PbHg2STe2 in Imm2 (on the lattice of PbCd2STe2) was studied in DFT (PBEsol), where its m<sub>h</sub>* (harmonic average over directions) equals 0.651 mₑ. Within HSE06+D3, C<sub>12</sub>H<sub>12</sub>N<sub>2</sub>Te<sub>2</sub> in P-1 (under 3 GPa pressure) is found to have a computed smallest valence-to-conduction band gap at the same k-point of 1.999 eV. C<sub>3</sub>HClO<sub>3</sub> in P2<sub>1</sub>/c was studied in evGW0@r2SCAN, where its computed energy gap equals 8.1 eV. Within DFT (PBEsol), Ir3Zn2 in R-3m is found to have a D(E) averaged from about 0.2 eV below to about 0.2 eV above E<sub>F</sub> of 0.634 states/eV per atom. Hg4S3Te in Pm was studied in DFT (LDA) (remark: doubtful: it includes the strain energy of another functional's geometry), where its E<sub>form</sub> equals -0.2 eV/atom. Within hybrid DFT (HSE06), BaSr<sub>3</sub>SeTe<sub>3</sub> in Amm2 ((010) in-plane biaxial strain of +2%, no out-of-plane cell relaxation) is found to have an average nearest-neighbor distance ⟨d<sub>NN</sub>⟩ of 3.317 Å, a minimum first-shell distance around Ba of 3.385 Å and a first-shell Ba bond distance (max.) of 3.525 Å. Within PBE+U, NaLiV<sub>3</sub>O<sub>7</sub> (sodium lithium vanadium oxide) in Fmmm is found to have a largest atomic spin magnetic moment of 0.990 μ_B. Within HISS, MoCoPt2 in Pmm2 (spins parallel) is found to have a D(E) averaged from about 0.4 eV below to about 0.4 eV above E<sub>F</sub> of 0.351 states/eV per atom, a near-E<sub>F</sub> spin polarization of 23.98 % and a largest atomic spin magnetic moment of 2.426 μ_B. Within MACE-MPA-0 (machine-learned potential), intermetallic WIr<sub>3</sub>Co<sub>2</sub> in C2/m (uniaxial strain ε = -2.25% along [001]) is found to have a V/N of 14 Å^3/atom. Within DFT (LDA), Mg3Y3PtAgAl in P-6 is found to have a computed energy gap of 0.0 eV. C<sub>17</sub>H<sub>15</sub>NO<sub>4</sub> in P1 was studied in rVV10 (remark: doubtful: the cell isn't fully relaxed), where its V/N equals 9 Å^3/atom. Measurements on C17H15NO4 (P1) find a volume of 10.02 Å³/atom (293 K, diffraction). aluminium (Al) (+1.12% shear deformation between [001] and [110]) was studied in EAM (force field), where its total energy per atom referenced to zero strain equals 0.206 meV per atom and its shear stress τ equals 0.354 GPa. PtNi4Al5 in P4/m (-1% biaxial strain in the (001) plane) was studied in DFT (r2SCAN), where its out-of-plane strain ε<sub>⊥</sub> for the (001) orientation equals 1.588 %. Within DFT (LDA), intermetallic Nb<sub>3</sub>Ni<sub>2</sub> in P6<sub>3</sub>/mmc is found to have a D(E) averaged from about 0.2 eV below to about 0.2 eV above E<sub>F</sub> of 1.290 states/eV per atom. Within DFT (r2SCAN), Tl<sub>2</sub>MnSnTe<sub>4</sub> (thallium manganese tin telluride) in I-42m is found to have an a of 8.644 Å, a unit-cell edge length c of 7.132 Å, a calculated density of 6.811 g/cm3, an average nearest-neighbor distance ⟨d<sub>NN</sub>⟩ of 2.978 Å, a minimum first-shell distance around Mn of 2.781 Å and a first-shell Mn bond distance (max.) of 2.781 Å. In the lab, it shows a = 8.45 Å. Within MS-PBEl, Cs<sub>2</sub>TiWN<sub>4</sub> (cesium titanium tungsten nitride) in I-4 (remark: doubtful) is found to have an E<sub>form</sub> of -0.7 eV/atom. Sc<sub>2</sub>TiZnN (scandium titanium zinc nitride) in P4/mmm (uniaxial strain ε = -1.5% along [001]) was studied in MS-B86bl, where its D(E) averaged from about 0.2 eV below to about 0.2 eV above E<sub>F</sub> equals 0.492 states/eV per atom, its total energy per atom referenced to zero strain equals 2.790 meV per atom and its stress along the uniaxial loading direction (positive for tension) equals -4.413 GPa. NbW2AgAl5 in C2 (+0.5% biaxial strain in the (100) plane) was studied in MACE-MPA-0 (machine-learned potential), where its V/N equals 16 Å^3/atom. Within PET-MAD-S 1.6 (machine-learned potential), CuGaTeS in Cc (+1% biaxial strain parallel to (001)) is found to have a total energy per atom referenced to zero strain of 1.055 meV per atom and a mean biaxial stress (tension positive) of 0.729 GPa. Within DFT (r2SCAN), In<sub>4</sub>Al<sub>2</sub>N<sub>3</sub>As<sub>3</sub> in P3m1 (under 3 GPa pressure) is found to have a D(E) averaged from about 0.4 eV below to about 0.4 eV above E<sub>F</sub> of 0.100 states/eV per atom. Within mBJ, wolframite-type magnesium wolframate in P2/c (uniaxial strain ε = +0.75% along [100]) is found to have a m<sub>e</sub>* of 3.21 mₑ. Within r2SCAN+rVV10, AlGa<sub>3</sub>Sn<sub>4</sub>S<sub>4</sub> (aluminum gallium tin sulfide) in Pm (under 4.5 GPa pressure) (remark: doubtful: the cells may differ in a second way, such as a distortion that only some of them made, so their differences needn't come from the stated change) is found to have a V/N of 22 Å^3/atom. Y9In3O2 in P-3m1 (+3.6% shear strain between [11-20] and [1-100]) was studied in DFT (PBEsol), where its D(E) averaged from about 0.4 eV below to about 0.4 eV above E<sub>F</sub> equals 0.771 states/eV per atom, its total energy per atom referenced to zero strain equals 4.134 meV per atom and its shear stress τ equals 1.583 GPa. Within rev-vdW-DF2, intermetallic Li<sub>3</sub>In in I4/mmm (constrained to the Pd<sub>3</sub>In lattice) is found to have a second-order elastic constant C<sub>44</sub> of 41.12 GPa.